Calculated properties

Within DFT (r2SCAN), Ag$_5$Au$_6$Pd (C2/m) is found to have a volume per atom of 17.2 A^3/atom.

C$_{16}$H$_6$Cl$_{14}$Si$_2$ (P$\bar{1}$) was studied in r2SCAN+rVV10, where its volume per atom equals 17.3 A^3/atom.

TlCaRhF6 (Imma) was studied in DFT (r2SCAN), where its volume per atom equals 18.0 A^3/atom.

Ba$_5$Ga$_2$Sn (I4/mcm) was studied in DFT (r2SCAN), where its volume per atom equals 41.4 A^3/atom.

Al$_2$Ir$_3$Sr (P6/mmm) was studied in DFT (r2SCAN), where its volume per atom equals 17.6 A^3/atom.

Ag$_2$Al$_2$Zn$_7$ (C2/m) was studied in DFT (r2SCAN), where its volume per atom equals 15.7 A^3/atom.

Within r2SCAN+rVV10, Ag$_2$Cl$_8$RbTe (P$\bar{1}$) is found to have a volume per atom of 26.8 A^3/atom.

Experiment gives C26H14Cl2N2O4 (P-1) a volume of 11.18 Å³/atom (296 K, diffraction). Within r2SCAN+rVV10, C$_{26}$H$_{14}$Cl$_2$N$_2$O$_4$ (P$\bar{1}$) is found to have a volume per atom of 10.5 A^3/atom.